Calculated properties

NaHoF4 [P4/mmm] / r2SCAN+rVV10 (remark: 4f levels left out) / computed smallest valence-to-conduction band separation at the same k-point 7.95 eV
K₄ZnTlP₃ [P6̄] / r²SCAN / mass density 3.09 g/cc / decomposition energy (negative if stable) 148 meV/atom / cohesive energy 2.25 eV/atom
CsTl2CrTe3 [P1] / r²SCAN (remark: the magnetic order is undecided) / total magnetic moment per atom 0.43 μB per atom
NbVO₄ [I4₁md] / GGA-PBE / mass density 5.17 g/cc / decomposition energy (negative if stable) 12 meV/atom / cohesive energy 6.64 eV/atom / density of states at the Fermi energy 0.42 per eV per atom
Na4Ra2SnAs4 [P61] / r2SCAN+rVV10 / heat of formation -0.74 eV/atom
Zr₅B₄Cl [P3̄m1] / GGA-PBE / mass density 5.67 g/cc / cohesive energy 6.59 eV/atom / density of states at the Fermi energy 0.45 per eV per atom
MoOsB [Pnma] / r²SCAN / bulk modulus B0 338 GPa
MgMoN2 [P63/mmc] / r²SCAN / mass density 6.38 g/cc / decomposition energy (negative if stable) -217 meV/atom / cohesive energy 5.30 eV/atom
RbAuCl₄ [C2/c] / G0W0 with spin-orbit coupling / computed band-gap energy 4.38 eV; vs measured: optical gap = 2.37 eV (layered ABX4 type, monoclinic, powder absorption spectroscopy)
TlRhSn2S6 [C2/m] / HSE / computed band-gap energy 1.71 eV
FeIn₂O₄(OH) [P3m1] / r²SCAN / mean atomic volume 11.4 Å^3/atom
SrZn₂P₂ [P3̄m1] / GGA-PBE / mass density 4.47 g/cc / decomposition energy (negative if stable) -88 meV/atom / cohesive energy 2.87 eV/atom
IrAu2Zn3 [Amm2] / r²SCAN / heat of formation -0.22 eV/atom
CeFe₈Ni₄ [I4/mmm] / r²SCAN / heat of formation -0.08 eV/atom
Bi₂Po₃ [R3̄m] / rev-vdW-DF2 / computed isolated monolayer bandgap 0.48 eV
Cs2MgHgF6 [Fm-3m] / DD-RSH-CAM with spin-orbit coupling / computed band-gap energy 8.33 eV
TlGeBr₃ [Pnma] / HSE / computed smallest valence-to-conduction band separation at the same k-point 1.53 eV
RbInBr₄ [I4₁/a] / G0W0 with the Bethe-Salpeter equation (from r2SCAN) / computed optical gap E_opt from G_0W_0 plus the Bethe-Salpeter equation 4.52 eV / lowest G₀W₀-BSE excitation energy at Q = 0 4.52 eV / computed electron–hole binding energy counted in the optical gap E_opt 0.98 eV
SrLaO₂I [Cmcm] / DD-r2SCANH with spin-orbit coupling / computed band-gap energy 5.40 eV
SrMgSnTe₄ [I222] / r2SCAN+rVV10 / total magnetic moment per atom 0.00 μB per atom
NaSrAlF₆ [F4̄3m] / GGA-PBE / mass density 3.25 g/cc / decomposition energy (negative if stable) 73 meV/atom / cohesive energy 4.91 eV/atom
α-TiNI [Pmmn] / r2SCAN+rVV10 / mass density 5.02 g/cc / cohesive energy 5.11 eV/atom
Co₉Cl [I4/mmm] / GGA-PBE / mass density 7.20 g/cc / decomposition energy (negative if stable) 71 meV/atom / cohesive energy 4.68 eV/atom / density of states at the Fermi energy 1.10 per eV per atom
Sr₃Sm₂Zr₄F₂₈ [P2₁/c] / PBE0 / heat of formation -4.08 eV/atom
BaAg2SnSe4 [I222] / r2SCAN+rVV10 / computed smallest valence-to-conduction band separation at the same k-point 0.60 eV
MgClF [P2₁3] / r²SCAN / heat of formation -2.89 eV/atom
SrMn4Al8 [I4/mmm] / r²SCAN / total magnetic moment per atom 0.00 μB per atom
NaScTe₂ [Pnma] / r²SCAN / total magnetic moment per atom 0.00 μB per atom
CuCr₂Se₃Br [Ima2] / r²SCAN / mean atomic volume 20.8 Å^3/atom
HAsO₃ [Cm] / r²SCAN / total magnetic moment per atom 0.00 μB per atom
LiCu₂AuF₈ [P1̄] / r²SCAN / computed band-gap energy 1.39 eV
SbAsBr5F3 [Cm] / r2SCAN+D4 / computed band-gap energy 1.46 eV